Simulation summary

CdVN₂ (R3̄m, #166) was studied in PBE, where its net moment equals 0.2 μB per atom. ordered In₀.₅Al₁.₅O₃ (R3̄, #148) was studied in LDA, where its energy of formation equals -2.9 eV per atom. MgGa2As2 (Cmmm) (on the lattice of CdGa2As2) was studied in LDA, where its mean distance to the nearest neighbour equals 2.580 Å and its mean distance from the Mg site to its 6 nearest neighbours equals 2.765 Å. Within PBEsol, PtNi₃Si₄ (Pm, #6) (+1.5% biaxial strain in the (001) plane, other dimensions held) is found to have a density of states within about 0.2 eV of the Fermi level of 0.271 states/eV per atom, an energy relative to the unstrained cell of 7.225 meV/atom and a mean in-plane stress, positive in tension of 6.109 GPa. Within LDA, BeZn₂S₂Se (Imm2, #44) is found to have a calculated smallest direct gap of 2.467 eV. A 2D sheet of calcium diiodide (on the lattice of PbI2) was studied in HSE06@PBE, where its calculated band gap equals 5.3 eV. ordered GaP₀.₇₅As₀.₂₅ (P4̄m2, #115) (-2.4% biaxial strain in the (001) plane) was studied in PBE+D3, where its calculated band gap equals 1.3 eV. In experiments on GaP0.75As0.25 (alloy, F-43m), the band gap is 2.12 eV (300 K, indirect, single-crystal epitaxial film, optical measurement). ordered Hf₀.₅Ti₀.₅N (P6̄m2, #187) was studied in PBE, where its energy of formation equals -1.6 eV per atom. ordered GaTe₀.₂₅Se₀.₇₅ (P3m1, #156) was studied in GW (G0W0@PBE), where its calculated band gap equals 1.2 eV. Within LDA, In₂GaP₂As (Imm2, #44) is found to have a lattice constant a of 4.072 Å, a lattice constant b of 12.17 Å, a lattice constant c of 5.765 Å, a density of 5.071 g/cm³ and a mean distance to the nearest neighbour of 2.417 Å. Na3CrO3 (P213) was studied in PBE+U, where its energy of formation equals -1.7 eV per atom. ordered In₀.₂Ga₀.₈P₀.₆As₀.₄ (R3m, #160) (+1% uniaxial strain along [0001]) was studied in PBE, where its energy relative to the unstrained cell equals 0.921 meV/atom and its uniaxial stress, positive in tension equals 1.294 GPa. ordered In₀.₄Al₀.₆As (R3m, #160) (+1% biaxial strain in the (0001) plane) was studied in LAK, where its hole mass (harmonic mean over directions) equals 0.230 m_e, its energy relative to the unstrained cell equals 2.259 meV/atom and its mean in-plane stress, positive in tension equals 1.423 GPa. Within r2SCAN, a 2D sheet of SnZrS₂Se₂ (on the lattice of SnPtS2Se2) is found to have a mean distance to the nearest neighbour of 2.609 Å, a height between the outermost atoms of 3.294 Å and a mean distance from the Zr site to its 6 nearest neighbours of 2.649 Å. Within PBE, Li2ZrTeO6 (R3) (-1.6% biaxial strain in the (0001) plane) is found to have a lowest optical phonon at the zone centre (negative if imaginary) of 164.7 cm⁻¹, a mean electronic relative permittivity of 4.350, a long-wavelength refractive index (mean over directions) of 2.086 and a birefringence (extraordinary less ordinary index) of 0.072. Within Stillinger-Weber (force field), zinc-blende HgSe (F-43m) (+2.4% biaxial strain in the (001) plane) (remark: without LO-TO splitting) is found to have a top optical phonon of 213 cm⁻¹. When unstrained HgSe (F-43m) is measured, the highest zone-centre phonon is 133 cm⁻¹ (90 K, Raman scattering). Within HSE06@PBE, KNaTaNbO6 (Pmmm) (-2.4% biaxial strain in the (100) plane) is found to have a calculated band gap of 3.8 eV. titanium orthosilicate (P4̄2₁m, #113) (on the lattice of GeSiO4) was studied in HSEsol, where its calculated band gap equals 3.3 eV. Within PBE, AlBP₂ (P3m1, #156) (+1% biaxial strain in the (0001) plane) is found to have a calculated band gap of 0.7 eV. Within LDA, ordered In₀.₂₅Ga₀.₂₅Al₀.₅N (Pm, #6) (remark: doubtful: it includes the strain energy of another functional's geometry) is found to have an energy relative to the Pmm2 order of 1.490 meV/atom. Within PBE, TaSiC₂ (R3m, #160) (-2.4% uniaxial strain along [1-100], other dimensions held) is found to have a density of states within about 0.2 eV of the Fermi level of 0.404 states/eV per atom, a mean Fermi velocity of 3.539 10⁵ m/s, an energy relative to the unstrained cell of 9.591 meV/atom and a uniaxial stress, positive in tension of -9.641 GPa. Within PBE, La2YAl3O9 (Cmmm) is found to have a hole mass (harmonic mean over directions) of 0.854 m_e. Within PBE+D3, tellurium (Pm3̄m, #221) is found to have a density of states within about 0.4 eV of the Fermi level of 0.572 states/eV per atom and an energy relative to the P3121 structure of 26.51 meV/atom. Within r2SCAN, RbSbRu₂O₆ (P4/mmm, #123) is found to have a density of states within about 0.2 eV of the Fermi level of 0.410 states/eV per atom. ordered Ge₀.₇₅Si₀.₂₅ (P6₃mc, #186) (-1.6% biaxial strain in the (0001) plane) was studied in PBEsol, where its lattice constant a equals 3.903 Å, its lattice constant c equals 13.07 Å, its density equals 4.736 g/cm³, its mean distance to the nearest neighbour equals 2.399 Å, its shortest distance from Si to its first shell of neighbours equals 2.393 Å and its longest distance from Si to its first shell of neighbours equals 2.395 Å. Ru2GeSi (P21) was studied in PET-OMat-S (machine-learned potential), where its volume equals 14 Å³ per atom. HfSn₃O₈ (P2/m, #10) (+1.2% biaxial strain in the (001) plane) was studied in PBE0@PBE, where its calculated band gap equals 4.0 eV. Within PBEsol, Sb4Bi3Br3 (C2/m) is found to have a density of states within about 0.2 eV of the Fermi level of 0.549 states/eV per atom. Within PBEsol, HfWS₄ (Pc, #7) (remark: doubtful: it includes the strain energy of another functional's geometry) is found to have an energy of formation of -0.9 eV per atom. diamond cubic elemental silicon was studied in HSE06@PBE, where its calculated smallest direct gap equals 3.289 eV. Experiment gives Si (Fd-3m) a smallest direct gap of 3.4 eV (300 K). Within PET-MAD-S 1.6 (machine-learned potential), RbScO2 (P63/mmc) (-4.5% biaxial strain in the (0001) plane) is found to have a volume of 14 Å³ per atom. When unstrained RbScO2 (P63/mmc) is measured, the volume is 14.63 Å³/atom (diffraction). Within PBEsol, ZrW₂MoN₄ (P2/m, #10) (-3% biaxial strain in the (001) plane, other dimensions held) is found to have a density of states within about 0.2 eV of the Fermi level of 0.385 states/eV per atom, an energy relative to the unstrained cell of 51.95 meV/atom and a mean in-plane stress, positive in tension of -28.39 GPa.